First-principles data

crystal & symmetry & case & method & remark & result & measured \\
\hline
B$_{2}$MoOs & Imm2, orthorhombic & - & DFT (PBEsol) & - & bulk modulus 332 GPa & - \\
Al$_{6}$Co$_{8}$LiSi$_{2}$Sr$_{2}$ & P4/mmm, tetragonal & - & r2SCAN meta-GGA & - & net moment 0.00 μB/atom & - \\
Li3Ir & P-6m2 & (11-21) surface & r²SCAN+rVV10 & - & surface energy 0.88 J/m2 & - \\
Hf$_{5}$LaN$_{24}$Sc$_{18}$ & I4/mmm, tetragonal & - & DFT (PBEsol) & - & volume 11.4 Å³/atom & - \\
Ac$_{4}$BrO$_{8}$SbSi$_{2}$ & P2$_{1}$/m, monoclinic & - & r²SCAN+rVV10 & - & volume 17.8 Å³/atom & - \\
AlCoRuSi & P2$_{1}$, monoclinic & - & r2SCAN meta-GGA & - & energy of formation -0.51 eV/atom & - \\
InMg$_{2}$Sc$_{7}$Se$_{2}$Te$_{14}$Ti & R3m, rhombohedral & interstitial Cu atom & r2SCAN meta-GGA & in a cell of 27 atoms & volume that one added Cu atom takes up -1.3 Å³ & - \\
(010)-oriented GaNbSi surface & Fdd2, orthorhombic & - & r2SCAN meta-GGA & on (010), next to Nb & barrier to splitting adsorbed H2 in r2SCAN 0.25 eV; transition-state energy for splitting H2 in r2SCAN -0.21 eV & - \\
LaCrO3 (lanthanum orthochromite) & Pnma & hydrogen in an interstitial position & r2SCAN meta-GGA & - & binding energy of one added H atom -2.63 eV; volume that one added H atom takes up 10.4 Å³; change of the cell's net moment with one H atom added 1 μB & - \\
cubic GaSb & - & - & HSE06 hybrid DFT & - & volume 28.9 Å³/atom & - \\
orthopyroxene GeMnO$_{3}$ & - & - & r²SCAN+U & - & energy of formation -1.99 eV/atom & - \\
CsCl-type RuSi & Pm-3m & - & a learned potential, on slabs that it relaxed and DFT didn't & - & mean surface energy of the equilibrium shape, from slabs that a learned potential relaxed and DFT didn't 2.16 J/m²; share of the equilibrium shape on its main form of face, from slabs that a learned potential relaxed and DFT didn't 91 %; flatness of the equilibrium shape, from slabs that a learned potential relaxed and DFT didn't 1; elongation of the equilibrium shape, from slabs that a learned potential relaxed and DFT didn't 1; sphericity of the equilibrium shape, from slabs that a learned potential relaxed and DFT didn't 0.93 & - \\
MgGaAlON2 & Cmc21 & - & r2SCAN meta-GGA & - & density 4.05 g/cm³; energy above competing phases 158 meV/atom; cohesive energy 5.02 eV/atom & - \\
AgBO$_{2}$ & P2$_{1}$/c, monoclinic & - & r2SCAN meta-GGA & - & mean surface energy of the equilibrium shape 0.50 J/m²; share of the equilibrium shape on its main form of face 29 %; flatness of the equilibrium shape 2.14; elongation of the equilibrium shape 1.09; sphericity of the equilibrium shape 0.80; formation energy of a 5 nm particle -1.561 eV per atom & - \\
B$_{6}$Ba$_{3}$Ca$_{2}$N$_{12}$Na$_{2}$Sr$_{3}$ & R$\bar{3}$m, rhombohedral & - & PBEsol ΔSCF, scaled to measurement & - & estimated energy of Ce³⁺'s lowest 4f-5d absorption 2.22 eV & - \\
GeSi2O6 & Pnma & (100) surface, against: GaAs & r²SCAN+rVV10 & - & semilocal ionisation energy 8.84 eV; semilocal electron affinity 4.09 eV & - \\
Al2Se3 & P61 & (10-10) surface & r2SCAN meta-GGA & - & surface energy 0.43 J/m2 & - \\
(10$\bar{1}$1)-oriented skutterudite Ir$_{2}$Sn$_{3}$Te$_{3}$ surface & - & - & r²SCAN+rVV10 & - & surface energy 1.04 J/m2 & - \\
InN & Pnnm, orthorhombic & - & HSE06 hybrid DFT & - & computed band gap 0.68 eV & InN (phase not stated): band gap 0.7 eV (typical value) \\
CrFeGaO$_{4}$ & P4$_{1}$22, tetragonal & - & r²SCAN+U & - & net moment 0.00 μB/atom & - \\
NbO$_{5}$Sb & Cc, monoclinic & - & r2SCAN meta-GGA & - & density 5.93 g/cm³; energy above competing phases 8 meV/atom; cohesive energy 5.48 eV/atom & - \\
O$_{8}$Ti$_{3}$V & C222, orthorhombic & - & r²SCAN+U & the magnetic order is undecided & net moment 0.08 μB/atom & - \\
AlMg$_{12}$MoTe$_{16}$Zn$_{2}$ & I$\bar{4}$2m, tetragonal & - & r²SCAN+rVV10 & the magnetic order is undecided & largest atomic moment 3.32 μB; magnetisation 0.06 T; lead of parallel spins over the best other order -1 meV per magnetic atom & - \\
O$_{7}$Si$_{2}$Y$_{2}$ & C2/c, monoclinic & - & HSE06 hybrid DFT & - & computed least direct gap 6.22 eV & - \\
(010)-oriented Ir$_{4}$Ni$_{8}$O$_{32}$PdPt$_{3}$ surface & Pmm2, orthorhombic & - & r2SCAN meta-GGA & - & surface energy 0.68 J/m2 & - \\
(001)-oriented In$_{2}$KO$_{12}$Ta$_{3}$TlW surface & P$\bar{1}$, triclinic & - & r2SCAN meta-GGA & - & surface energy 0.86 J/m2 & - \\
KSc$_{20}$Se$_{30}$ & P2/m, monoclinic & - & r2SCAN meta-GGA & - & bulk modulus 22 GPa & - \\
NaO$_{12}$S$_{3}$YZn & R3c, rhombohedral & - & r2SCAN meta-GGA & - & computed band gap 5.35 eV & - \\
IrSe$_{2}$ & P$\bar{3}$m1, trigonal & - & r2SCAN meta-GGA & - & energy of formation -0.33 eV/atom & - \\
LaPr2AlN4 & Ima2 & - & HSE06 hybrid DFT & 4f levels left out & computed band gap 1.67 eV & - \\
B$_{4}$Nb$_{3}$PtRu & Pmmn, orthorhombic & - & DFT (PBEsol) & - & shear modulus 149 GPa; Young's modulus 382 GPa & - \\
Bi$_{2}$O$_{4}$Pb & I4/mmm, tetragonal & - & optB86b-vdW & - & density 9.09 g/cm³ & - \\